Zr2Nb3C2N3 in R3m, #160, at 6 gigapascals / r²SCAN / cell parameter a 3.178 Å / c lattice constant 38.74 Å / calculated density 7.750 g/cm³ / average nearest-neighbour interatomic distance 2.222 Å / minimum first-shell coordination distance d_min of N 2.229 Å / largest N–ligand distance in the first coordination shell 2.302 Å
magnesite (MgCO3) in R-3c / PBE / min. optical phonon freq. at Γ (imag. as negative) 202.5 1/cm / average electronic part of the relative permittivity 2.740 / mean long-wavelength refractive index 1.655 / signed birefringence (n_ε − n_ω) -0.194; vs measured: refractive index 1.634 (calcite type, geometric mean of ordinary (twice) and extraordinary indices), size of the birefringence 0.208 (magnesite, single crystal)
Cd2SSe in P4/mmm, #123, uniaxially strained by +0.8% along [001] / MACE-MPA-0 (machine-learned potential) / volume per atom 22 Å³ per atom
As2SiMoO8 in Pm, #6 / MS2 / calculated minimum direct energy gap 1.759 eV
ZrTiO4 in Pc / PBEsol / minimum first-shell coordination distance d_min of Ti 1.835 Å / largest Ti–ligand distance in the first coordination shell 2.075 Å
AuIn in P-3m1 / PBE / mean density of states in a window of roughly ±0.2 eV centred on E_F 0.381 states/eV per atom
Cs2Sn4Cl5Br5 in Cm, #8, uniaxially strained by +1.2% along [100] / PET-OMAD-S (machine-learned potential) / volume per atom 32 Å³ per atom
Sr2IrVO6 in I4/m, #87, biaxial ε_∥ = +1%, (110) plane / r²SCAN / c lattice constant 7.928 Å / calculated density 7.150 g/cm³ / average nearest-neighbour interatomic distance 2.045 Å / minimum first-shell coordination distance d_min of Ir 2.015 Å / largest Ir–ligand distance in the first coordination shell 2.046 Å / strain perpendicular to the (110) plane -0.860 %
1T-tin diselenide in P-3m1, #164, uniaxially strained by -2.25% along [0001] / PBE+D3(BJ) / volume per atom 25 Å³ per atom; vs measured: unstrained SnSe2 (P-3m1): volume 25.64 Å³/atom (diffraction)
LaPb2TaO6 in R3, #146 / PBE / cell parameter a 6.222 Å / c lattice constant 14.47 Å / calculated density 8.527 g/cm³ / average nearest-neighbour interatomic distance 2.151 Å
MgZn3S4 in P-43m, #215, biaxial ε_∥ = -1%, (111) plane / PET-MAD-S 1.6 (machine-learned potential) / volume per atom 20 Å³ per atom
W4Se3Te5 in P3m1, #156, biaxial ε_∥ = +0.8%, (0001) plane / HSE06@PBE / calculated minimum direct energy gap 1.340 eV
CaCuOSe in Cmcm, #63, in the unit cell of CaCuOS / PBE / calculated E_g 0.0 eV
CdHgSTe in P4/mmm, #123 / PBEsol / mean density of states in a window of roughly ±0.2 eV centred on E_F 0.306 states/eV per atom / average v_F 7.233 10⁵ m/s
ScLaBiAlO6 in R3, #146 / PBE / calculated E_g 2.7 eV
MgCd2ZnS4 in P3m1, #156, uniaxially strained by -1% along [1-100] / PBEsol / direction-averaged hole mass m_h (harmonic mean) 0.450 m0 / strain energy 0.460 meV per atom / uniaxial tensile stress (negative in compression) -0.546 GPa
CoAs2 in Pnnm / LDA / formation enthalpy -0.3 eV per atom; vs measured: formation enthalpy -22 kcal/mol (marcasite, 298 K)
HfTiW2Mo2 in Imm2, #44, biaxial ε_∥ = -1%, (001) plane / PBEsol / mean density of states in a window of roughly ±0.2 eV centred on E_F 0.487 states/eV per atom / strain energy 3.653 meV per atom / average of the two in-plane principal stresses (tension taken as positive) -3.070 GPa
Ge3SiO8 in C2/m, #12, uniaxially strained by -0.8% along [001] / r²SCAN / direction-averaged hole mass m_h (harmonic mean) 1.292 m0 / strain energy 0.344 meV per atom / uniaxial tensile stress (negative in compression) -1.965 GPa
TaNb3N4 in Pmm2, #25 / PBE / min. optical phonon freq. at Γ (imag. as negative) 123.1 1/cm
MnFe3 in R-3m, #166, biaxial ε_∥ = -0.5%, (11-20) plane / MEAM (force field) / strain energy 0.624 meV per atom / average of the two in-plane principal stresses (tension taken as positive) -1.702 GPa
portlandite CaH2O2 / rev-vdW-DF2 / bulk modulus K 38 GPa; vs measured: bulk modulus 33 GPa
antifluorite lithium oxide / PBE / volume per atom 8 Å³ per atom; vs measured: volume 8.19 Å³/atom (diffraction)
cubic silver(I) oxide in Pn-3m, #224 / HSE06 / calculated E_g 1.1 eV; vs measured: band gap 1.2 eV
Ga4PAs3 in Amm2, #38, biaxial ε_∥ = +1.5%, (001) plane / PBEsol+SOC / direction-averaged hole mass m_h (harmonic mean) 0.076 m0
Cs2Ge2Cl5Br in Cmmm / PBEsol / volume per atom 29 Å³ per atom
PtCoSi in Pm, #6 / MACE-MPA-0 (machine-learned potential) / volume per atom 13 Å³ per atom
KInS2 in R-3m, +0.75% biaxial strain in the (0001) plane / PBEsol (remark: without LO-TO splitting) / highest-frequency Γ mode without LO–TO splitting 277 1/cm
NbMo in Cmmm, #65, biaxial ε_∥ = -2%, (001) plane / MACE-MPA-0 (machine-learned potential) / min. optical phonon freq. at Γ (imag. as negative) 169.5 1/cm
rock-salt HfN in Fm-3m / AM05 / formation enthalpy -1.8 eV per atom; vs measured: formation enthalpy -373.6 kJ/mol (cubic, 298 K)
SrPbTi2O6 in I4mm, #107, uniaxially strained by -0.75% along [001] / PBEsol / strain energy 0.220 meV per atom / uniaxial tensile stress (negative in compression) -0.759 GPa
orthorhombic zinc germanium nitride / MACE-MPA-0 (machine-learned potential) / volume per atom 12 Å³ per atom; vs measured: volume 11.40 Å³/atom (diffraction)